Computed values

HfRh2Ni in P4/mmm; r2SCAN+rVV10; E<sub>form</sub>: -0.69 eV atom⁻¹
TlGeSbBr<sub>6</sub> in P312, No. 149; DFT-PBEsol; θ<sub>D</sub>^el: 106.4 K
ordered HgSe<sub>0.75</sub>Te<sub>0.25</sub> in R3m, No. 160; r2SCAN+SOC; volume per atom: 30.7 Å³ per atom
ordered Mg<sub>0.5</sub>Cd<sub>0.5</sub>SiP<sub>2</sub> in I-4, No. 82; DFT-PBEsol; E<sub>form</sub>: -0.32 eV atom⁻¹
Sr<sub>6</sub>Bi<sub>3</sub>IBr<sub>2</sub> in C2/m, No. 12, (001) plane strained biaxially by +1.5%; DFT (r2SCAN); strain energy per atom: 2.548 meV/atom; avg. in-plane stress (+ = tension): 0.684 GPa
IrAl<sub>3</sub> in P2/c, No. 13; DFT (LDA) (remark: doubtful: it includes the strain energy of another functional's geometry); E<sub>form</sub>: -0.48 eV atom⁻¹
Li<sub>2</sub>CaMgCl<sub>6</sub> in R3, No. 146; optB88-vdW; volume per atom: 21.7 Å³ per atom
ordered Mg<sub>0.5</sub>Zn<sub>0.5</sub>S in I4<sub>1</sub>/amd, No. 141; DFT-PBEsol; computed energy gap: 0.94 eV
AgHgSbO4 in I-4; DFT (r2SCAN); calculated density: 6.887 g/cc; nearest-neighbor distance averaged over all atoms: 2.010 Å; cell length a: 6.101 Å; lattice parameter c: 6.403 Å; mean distance d<sub>avg</sub> of the 4 nearest atoms from the Hg site: 2.271 Å
Sr<sub>4</sub>Y<sub>3</sub>Sc<sub>5</sub>O<sub>16</sub> in Pm, No. 6; AK13; average high-frequency dielectric constant: 4.001; long-wavelength index of refraction (isotropic average): 2.000
BaPt<sub>4</sub>In in F-43m, No. 216; DFT (LDA); computed energy gap: 0.00 eV
A15 Mo<sub>3</sub>Ir, -1% axial strain in the [111] direction; DFT (r2SCAN); N(E) within ~0.2 eV of E<sub>F</sub>: 1.035 states/eV per atom; strain energy per atom: 1.295 meV/atom; σ (uniaxial, tension positive): -2.682 GPa
TlGaCl3F3 in P1; DFT (r2SCAN); ε(0): 14.0
La2RuP in Amm2; BEEF-vdW; volume per atom: 24.2 Å³ per atom
ordered Mg<sub>0.125</sub>Zn<sub>0.875</sub>S<sub>0.625</sub>Se<sub>0.375</sub> in P3m1, No. 156; PET-OMat-S+D3(BJ) (machine-learned potential); lowest ω<sub>opt</sub>(Γ) (< 0 if imaginary): 26.58 cm^-1; lattice thermal conductivity (κ<sub>xx</sub> + κ<sub>yy</sub> + κ<sub>zz</sub>)/3 at 300 K: 10.61 W/m-K; lattice thermal conductivity perpendicular to the c axis at 300 K: 11.96 W/m-K; κ<sub>L</sub> along the c axis at 300 K: 7.897 W/m-K; directionally averaged lattice thermal conductivity at 300 K without isotope scattering: 11.10 W/m-K
Ba<sub>2</sub>ScSnO<sub>6</sub> in Fm-3m, No. 225; SevenNet-l3i5 (machine-learned potential); bulk modulus B: 131 GPa
CdIrNiPb in F-43m; hybrid DFT (HSE06) (remark: doubtful: the cell is unstable against strain in DFT); C11: 116.4 GPa; C12: 153.8 GPa; C44: 46.21 GPa
Au2CuSb2Sn in R3m; SOGGA; computed energy gap: 0.00 eV
AlB<sub>3</sub>N<sub>3</sub>Sb in Cm, No. 8; DFT (r2SCAN); mean distance d<sub>avg</sub> of the 3 nearest atoms from the Sb site: 2.669 Å
Zr<sub>3</sub>Pt in Pm-3n, No. 223; HSE03 (remark: doubtful: the average over energy may be far from the value at the Fermi level itself, and can even change the other way); N(E) within ~0.2 eV of E<sub>F</sub>: 0.949 states/eV per atom
SnGeSi<sub>4</sub> in Imm2, No. 44; mBJ; effective mass of electrons: 0.32 m0
RbTaF<sub>6</sub> (rubidium hexafluorotantalate) in Fm-3m, No. 225, +2% axial strain in the [111] direction; DFT-PBEsol; ε(0): 3.6
LiTiRhPb in F-43m, No. 216, P = 2.5 GPa; rev-vdW-DF2; volume per atom: 15.8 Å³ per atom
ordered In<sub>1.5</sub>Ga<sub>0.5</sub>Te<sub>3</sub> in R3, No. 146; r2SCAN+D3(BJ)-ATM; E<sub>form</sub>: -0.29 eV atom⁻¹
Ag4CuAu3Bi4 in I-42m; DFT-PBEsol; N(E) within ~0.4 eV of E<sub>F</sub>: 0.319 states/eV per atom
Ba<sub>2</sub>SrO<sub>3</sub> in Cmcm, No. 63, P = 1.5 GPa; hybrid DFT (HSE06); volume per atom: 18.9 Å³ per atom
ordered Hg<sub>0.5</sub>Mg<sub>0.5</sub>Se in Cm, No. 8, P = 4 GPa; DFT (r2SCAN); volume per atom: 25.9 Å³ per atom
V<sub>2</sub>WRh in P4/mmm, No. 123; rSCAN; volume per atom: 14.0 Å³ per atom
LiFeCl6 in P-1; DFT-PBEsol; G<sub>VRH</sub>: 11.11 GPa; Hill-averaged Young's modulus: 28.65 GPa; highest Γ-point phonon frequency of the simulation cell: 343.9 cm^-1; largest local spin magnetic moment μ<sub>spin</sub>: 2.163 μB; Poisson's ratio (Voigt–Reuss–Hill average): 0.289; v<sub>L</sub> (polycrystal): 3.618 km s⁻¹
L12 TaIr3 in Pm-3m, at 6 GPa; DFT (r2SCAN); volume per atom: 14.6 Å³ per atom; vs observed: TaIr3 (Pm-3m) at ambient pressure: volume 14.67 Å³/atom (diffraction)
Ba<sub>3</sub>Zr<sub>2</sub>PbO<sub>9</sub> in P-3m1, No. 164; DFT-PBEsol (remark: doubtful); directionally averaged hole effective mass (harmonic mean): 1.200 m0
ordered Cs<sub>1.5</sub>Rb<sub>0.5</sub>AuP in Pm, No. 6; DFT (r2SCAN); lowest ω<sub>opt</sub>(Γ) (< 0 if imaginary): 30.17 cm^-1